Computed values

- Cs$_{2}$AsNO$_{6}$ (Pmm2): DD-RSH-CAM calculated band gap E$_{g}$ 7.85 eV
- La$_{3}$Zn$_{2}$Si (Cmmm): HSE06 calculated band gap E$_{g}$ 0.00 eV
- MgZn5Te2Se4 (Cm): HSE06 calculated band gap E$_{g}$ 1.75 eV
- SnPb$_{3}$Se$_{2}$Te$_{2}$ (R3m): HISS calculated band gap E$_{g}$ 0.78 eV
- BaSrTaNbO7 (P1): HSE06 calculated band gap E$_{g}$ 5.87 eV
- RbZnP (P6$_{3}$/mmc): LDA calculated band gap E$_{g}$ 0.63 eV
- Ga$_{3}$Al$_{2}$N$_{2}$As$_{3}$ (I$\bar{4}$m2): PBEsol calculated band gap E$_{g}$ 0.00 eV
- ordered NbSe$_{0.25}$S$_{0.75}$ (P$\bar{6}$m2): PBEsol calculated band gap E$_{g}$ 0.00 eV
- SnPbSi2O8 (Cmmm): r²SCAN calculated band gap E$_{g}$ 1.65 eV
- CaMn$_{2}$P$_{2}$ (P$\bar{3}$m1), uniaxial [0001] strain of -1.5%: LDA calculated band gap E$_{g}$ 0.00 eV
- TaTiZnGa (I$\bar{4}$m2), using the ZrTiZnGa cell parameters: LDA (VWN) calculated band gap E$_{g}$ 0.00 eV
- PdPt5Ag2 (Immm), +1.6% uniaxial strain along [001]: PBEsol calculated band gap E$_{g}$ 0.00 eV
- Ag$_{3}$Au$_{2}$Zn (P4/mmm), using the Mg$_{3}$Au$_{2}$Zn cell parameters: PBEsol calculated band gap E$_{g}$ 0.00 eV
- barium triselenide (P$\bar{4}$2$_{1}$m), under 1.5 GPa: ωB97X calculated band gap E$_{g}$ 6.68 eV [lab value: BaSe3 (P-421m) at ambient pressure: band gap = 1.6 eV (powder, optical absorption edge)]
- CsIn$_{5}$Bi$_{2}$ (P3m1), using the CsNa$_{5}$Bi$_{2}$ cell parameters: HSE03 calculated band gap E$_{g}$ 0.00 eV
- Zr$_{2}$Mo$_{2}$CN (P2/m): HSEsol calculated band gap E$_{g}$ 0.00 eV
- Al$_{3}$BP$_{3}$As (Pmm2), ε$_{biax}$ = -0.75% in the (001) plane: optB86b-vdW calculated band gap E$_{g}$ 0.60 eV
- ordered MgSe$_{0.25}$Te$_{0.75}$ (R3m), ε$_{biax}$ = -2.4% in the (0001) plane: DSH calculated band gap E$_{g}$ 3.49 eV
- Sr$_{2}$SnO$_{2}$SeS (Cm), ε$_{biax}$ = +1% in the (100) plane: SCAN0 calculated band gap E$_{g}$ 4.01 eV
- SrAuSn (P4/nmm), using the SrRhSn cell parameters: r²SCAN+SOC calculated band gap E$_{g}$ 0.00 eV
- LaNiO$_{2}$ (P4/mmm), ε$_{biax}$ = -1.6% in the (001) plane: LDA calculated band gap E$_{g}$ 0.00 eV
- Nb$_{3}$VC$_{2}$Si$_{2}$ (Pm): optB88-vdW calculated band gap E$_{g}$ 0.00 eV
- delafossite copper aluminum oxide (R$\bar{3}$m), +3% equibiaxial strain in (10$\bar{1}$0), other strain components zero: PBEsol calculated band gap E$_{g}$ 1.54 eV
- zinc-blende boron arsenide: r²SCAN calculated band gap E$_{g}$ 1.37 eV [lab value: band gap = 1.82 eV (zincblende)]